trigonal CaZn₂P₂ in P-3m1 by HSE06@PBE → calculated Eg^dir 1.906 eV
Ge3Sn3N8 in P-6 by rSCAN → electron band mass 0.18 m_0
monoclinic RhPt₃O₈ in P2/m by DFT (PBE) → largest local magnetic moment (spin contribution) 0.313 μ_B
trigonal CuBiPCl in P3m1 by DFT (LDA) → enthalpy of formation -0.26 eV atom⁻¹
monoclinic Li₂NiAlO₄ in C2/m, -1.5% (001) biaxial strain by DFT (PBEsol) → unit-cell edge length a 9.472 Å, b 2.798 Å, lattice constant c 4.889 Å, D_calc 4.253 g/cc, average nearest-neighbour interatomic distance 1.944 Å, d_min(Al–first shell) 1.896 Å
tetragonal hafnium titanate in P4/nbm, relaxed from Pban by DFT (PBEsol) → D_calc 7.806 g/cc, average nearest-neighbour interatomic distance 1.915 Å, unit-cell edge length a 5.042 Å, lattice constant c 4.858 Å, shortest interatomic distance involving Ti 1.862 Å; vs observed: HfTiO4 (Pbcn): density = 7.21 g/cm³
TeMoO6 in P4/mmm by DFT (PBEsol) (remark: doubtful: it includes the strain energy of another functional's geometry) → enthalpy of formation -1.35 eV atom⁻¹
Li8PbO6 in R-3, -1.6% uniaxial strain along [0001] by WC → strain-induced change in total energy 1.071 meV per atom, σ_uniaxial (tensile > 0) -2.177 GPa
cubic Laves phase TiCo₂ by MACE-MPA-0 (machine-learned potential) → enthalpy of formation -0.31 eV atom⁻¹
cubic perovskite KSnI3 in Pm-3m, at 8 GPa by HSE03 → calculated band gap 0.00 eV
orthorhombic W₅GeSi₉ in Imm2, -3.6% uniaxial strain parallel to [010] by DFT (PBE) → density of states within about 0.4 eV of the Fermi energy 0.166 states/eV per atom
monoclinic MgCuZnO₃ in Cm, 8 GPa by DFT (PBEsol) → unit-cell edge length a 11.12 Å, b 3.570 Å, lattice constant c 3.219 Å, D_calc 5.488 g/cc, average nearest-neighbour interatomic distance 1.926 Å, mean Cu-site bond distance (CN = 4) 1.910 Å
monoclinic Pt₃TeSSe₄ in Cm, 3 GPa by DFT (r2SCAN) → density of states within about 0.2 eV of the Fermi energy 0.180 states/eV per atom
hexagonal Gd₂Au₂GaP in P-6m2, 6 GPa by DFT (PBEsol) → total magnetic moment per atom 2.37 Bohr magnetons per atom
ZrBr4 in P2/c, +3% biaxial strain in the (001) plane by GW (G0W0@PBE) → calculated Eg^dir 4.936 eV
tetragonal Rb₃TaO₈ in I-42m by MACE-MPA-0 (machine-learned potential) → volume per atom 17.8 Å³ per atom; vs observed: volume = 16.76 Å³/atom (diffraction)
Rb4P3Br3 in Cm by DFT (PBE) → D_calc 2.388 g/cc, average nearest-neighbour interatomic distance 2.925 Å, unit-cell edge length a 11.89 Å, b 8.418 Å, lattice constant c 9.892 Å, lattice parameter β (conventional cell) 108.6 °
hexagonal SmCo₂Zn in P6₃/mmc by DFT (PBE) → unit-cell edge length a 5.121 Å, lattice constant c 16.84 Å
tetragonal Al₃PAs₂ in I-4m2 by DFT (PBE) → unit-cell edge length a 4.001 Å, lattice constant c 16.95 Å, D_calc 3.205 g/cc, average nearest-neighbour interatomic distance 2.439 Å, d_min(P–first shell) 2.409 Å, d_max from P to its first coordination shell 2.409 Å
rhombohedral sodium scandium tetrafluoride in R-3m by DFT (PBEsol) → volume per atom 12.1 Å³ per atom; vs observed: NaScF4 (P31): volume = 12.50 Å³/atom (293 K, diffraction)
tetragonal HfMoO₅ in I4mm by revTPSS (remark: doubtful: it includes the strain energy of another functional's geometry) → enthalpy of formation -2.36 eV atom⁻¹
CdZn3S4 in P3m1, +4.5% shear strain between [0001] and [11-20] by Stillinger-Weber (force field) → strain-induced change in total energy 3.525 meV per atom, shearing stress (τ) 1.240 GPa
A-type Y2O3 in P-3m1 by MACE-MPA-0 (machine-learned potential) → volume per atom 13.9 Å³ per atom; vs observed: Y2O3 (Ia-3): volume = 14.87 Å³/atom (diffraction)
tungsten ditelluride, atomically thin sheet, uniaxial strain of +1.5% parallel to the shortest primitive vector by DFT (PBE) → electron band mass 0.30 m_0
monoclinic NiPd₅Ge₂Si in Pm by MACE-MPA-0 (machine-learned potential) → G_Hill 34.94 GPa, VRH-averaged elastic modulus E 96.49 GPa
trigonal Bi₄GeTe₇ in P-3m1 by r²SCAN+rVV10 → D_calc 7.426 g/cc, average nearest-neighbour interatomic distance 3.062 Å, unit-cell edge length a 4.364 Å, lattice constant c 24.43 Å, mean Bi-site bond distance (CN = 6) 3.159 Å; vs observed: density = 7.638 g/cm³ (trigonal, calculated from lattice parameters), a = 4.36 Å (GeSb4Te7 type, trigonal)
rutile titanium dioxide in P4₂/mnm, +4.5% shear, axes [100] and [001] by DFT (PBEsol) → strain-induced change in total energy 7.804 meV per atom, shearing stress (τ) 5.356 GPa
hexagonal GaSc₅N₆ in P-6m2 by PET-OMat-S (machine-learned potential) → elastic modulus C44 119.5 GPa, Poisson's ratio from the Hill-averaged bulk and shear moduli 0.306, polycrystalline P-wave velocity 7.962 km s⁻¹, aggregate shear-wave velocity VS 4.212 km s⁻¹, θD from the mean sound velocity 592.0 K
monoclinic CoAuCu₂Sn₄ in P2/m by MACE-MPA-0 (machine-learned potential) → minimum optical phonon frequency ω_min at the Γ point (imaginary modes negative) 45.70 1/cm
orthorhombic BAlNSb in Pmm2, 12 GPa by DFT (PBEsol) → d_max from N to its first coordination shell 1.559 Å, volumetric strain -9.973 %
monoclinic ZrTiV₂N₄ in P2/m, +2.4% (001) biaxial strain by DFT (PBE) (remark: doubtful) → volume per atom 10.1 Å³ per atom
In4TeSeS2 in Pm by PBE+D3(BJ) (remark: doubtful: it includes the strain energy of another functional's geometry) → enthalpy of formation -0.48 eV atom⁻¹